First-principles data

Q: What does DFT (r2SCAN) give for MgHfZrPd (P4mm)?
A: The density of electronic states g(E) within roughly 0.4 eV on either side of the Fermi level is 0.548 states/eV per atom.

Task: estimate the HISS result for NbNi$_8$ (I4/mmm) (remark: doubtful: the cell isn't fully relaxed).
Answer: cell volume per atom 11.8 Å^3/atom

Q: What does SevenNet-0 (machine-learned potential) give for CoGeMnZr (F$\bar{4}$3m) (-1.5% biaxial strain in the (001) plane)?
A: The cell volume per atom is 14.3 Å^3/atom.

Task: estimate the DFT (PBEsol) result for CuRh$_2$Si (Fm$\bar{3}$m).
Answer: wavenumber of the lowest-lying optical phonon at the Brillouin zone centre (negative if imaginary) 195.3 cm⁻¹

Task: estimate the hybrid DFT (HSE06) result for GaLi$_2$Mg$_2$O$_6$Tl (C2) (remark: without LO-TO splitting).
Answer: ω$_{max}$(Γ) 611 cm⁻¹

Q: What does DFT (PBEsol) give for AlO$_6$Sc$_3$ (P$\bar{3}$m1) (remark: without LO-TO splitting)?
A: The ω$_{max}$(Γ) is 693 cm⁻¹.

Q: What does DFT (r2SCAN) give for HfW2N (P4/nmm)?
A: The ΔE$_f$ is -0.89 eV per atom.

Q: What does PET-MAD-S 1.6 (machine-learned potential) give for ordered CdGe$_{0.5}$Si$_{0.5}$Bi$_2$ (I$\bar{4}$)?
A: The elastic stiffness coefficient c$_{44}$ is 21.71 GPa, the VRH Poisson's ratio is 0.318, the polycrystalline longitudinal sound velocity is 2.998 km/s, the shear sound speed (polycrystalline) is 1.550 km/s and the θ$_D$ from the mean sound velocity is 159.0 K.

Task: estimate the DFT (PBEsol) result for NaAg4Cl5 (I4/mmm).
Answer: ΔE$_f$ -0.71 eV per atom

Task: estimate the PET-OMat-S (machine-learned potential) result for FeIr$_3$ (P4/mmm).
Answer: cell volume per atom 13.9 Å^3/atom

Task: estimate the rVV10 result for INU (P4/nmm).
Answer: ΔE$_f$ -1.61 eV per atom

Task: estimate the MACE-MPA-0 (machine-learned potential) result for AgAu$_2$BaZn (I$\bar{4}$m2).
Answer: cell volume per atom 24.5 Å^3/atom

Q: What does mBEEF give for ordered Cu$_2$Si$_{0.5}$Ge$_{0.5}$Se$_3$ (Cm) (remark: doubtful: it includes the strain energy of another functional's geometry)?
A: The energy of mixing ΔE$_{mix}$ (reference states: Cu$_2$GeSe$_3$ and Cu$_2$SiSe$_3$, both in space group Imm2) is -1.672 meV atom⁻¹.

Task: estimate the DFT (r2SCAN) result for Gd3KNa2S6 (C2/m).
Answer: ΔE$_f$ -2.12 eV per atom

Task: estimate the hybrid DFT (HSE06) result for InGa2AlSb4 (I-4).
Answer: cell volume per atom 30.5 Å^3/atom

Task: estimate the r²SCAN+rVV10 result for Mg$_3$Rh$_4$Ti (P4/mmm).
Answer: cell volume per atom 14.5 Å^3/atom

Q: What does PET-OMAD-S (machine-learned potential) give for Al$_6$RhTi (P4/mmm)?
A: The wavenumber of the lowest-lying optical phonon at the Brillouin zone centre (negative if imaginary) is 47.46 cm⁻¹.

Q: What does hybrid DFT (HSE06) give for Ga$_2$Ir$_3$Sr (P6/mmm)?
A: The cell volume per atom is 17.7 Å^3/atom.

Q: What does vdW-DF-cx give for Br$_2$OOs (Immm)?
A: The ΔE$_f$ is -0.92 eV per atom.

Q: What does DFT (PBEsol) give for AsIrSr (P6$_3$/mmc)?
A: The wavenumber of the lowest-lying optical phonon at the Brillouin zone centre (negative if imaginary) is 51.44 cm⁻¹.

Q: What does PET-OMat-S (machine-learned potential) give for GeLi$_2$PbSSe$_3$ (Cm)?
A: The ΔE$_f$ is -0.76 eV per atom.

Q: What does B3PW91 give for PbFCl-type FLaSe (P4/nmm)?
A: The calculated direct band gap is 2.423 eV.
In the lab, it shows a band gap of 2.3 eV (powder, diffuse reflectance).

Q: What does optB88-vdW give for BiIn$_2$O$_6$Sb (Pmn2$_1$) (+2% uniaxial strain along [001])?
A: The energy relative to the unstrained structure is 2.089 meV atom⁻¹ and the uniaxial tensile stress (negative in compression) is 2.520 GPa.

Q: What does r²SCAN+D3(BJ)-ATM give for BaSrAu4O4 (I-4m2)?
A: The m$_e$* is 0.19 m0.

Q: What does DFT (LDA) give for AlAs$_2$B (R3m) (at 15 GPa)?
A: The calculated VBM–CBM gap is 0.00 eV.

Q: What does optB88-vdW give for SrMg2In3Pd2 (Cm) (remark: doubtful: it includes the strain energy of another functional's geometry)?
A: The ΔE$_f$ is -0.53 eV per atom.

Task: estimate the hybrid DFT (HSE06) result for CGe$_2$ (I4$_1$/amd) (remark: doubtful: it includes the strain energy of another functional's geometry).
Answer: ΔE$_f$ 0.63 eV per atom

Q: What does DFT (PBEsol) give for Au$_2$Ir$_2$Ni (R$\bar{3}$m)?
A: The ΔE$_f$ is 0.20 eV per atom.

Q: What does hybrid DFT (HSE06) give for ordered TaMoSe$_{2.5}$Te$_{1.5}$ (P3m1)?
A: The magnetic moment per atom is 0.14 μ_B/atom.

Q: What does DFT (r2SCAN) give for B$_2$CrMo (Amm2)?
A: The cell volume per atom is 9.3 Å^3/atom.

Q: What does rev-vdW-DF2 give for BaClO (C2/m)?
A: The cell volume per atom is 23.5 Å^3/atom.

Task: estimate the hybrid DFT (HSE06) result for B$_4$NbZr (Pmma) (2 + 2 superlattice).
Answer: calculated VBM–CBM gap 0.00 eV